First-principles data

Calculations on body-centered cubic barium with PBEsol, at 300 K with vibrations, on the crystal relaxed again in that yield a volume of 59.1 Å³ per atom. Experiment gives Ba (Im-3m) a volume of 62.50 Å³/atom (5 K, diffraction).